Computed values

* monoclinic LiSrBO3 (space group P21/c), geometry optimized with r2SCAN: evGW0 calculated smallest direct gap 8.14 eV
* h-holmium manganite: AM05 (remark: 4f moments left out) spin magnetic moment μS on the manganese atom 3.01 Bohr magnetons [experiment: ordered moment 3.1 μB (for Mn, roughly, at 2 K, by neutron diffraction, on a powder)]
* tetragonal ordered Ba0.9Sr0.1TiO3 (space group P4): r2SCANh a-axis lattice constant 8.843 angstrom, lattice constant c 8.168 angstrom
* tetragonal uranium disilicide: vdW-DF3-opt2 spin magnetic moment μS on the uranium atom 1.65 Bohr magnetons
* smithsonite (ZnCO3) (space group R-3c): rev-vdW-DF2 volume 9.5 Å³ per atom [experiment: volume 9.39 Å³/atom (diffraction)]
* AuCu3-type LuPd3: RPBE volume 17.6 Å³ per atom [experiment: volume 16.43 Å³/atom (diffraction)]
* monoclinic Cu6Sn5 (space group C2/c): r2SCAN+D3 B0 100 GPa [experiment: bulk modulus 84.4 GPa (ultrasonic pulse-echo)]
* tetragonal Hf3Ge2 (space group P4/mbm): DFT-PBEsol enthalpy of formation -0.77 eV/atom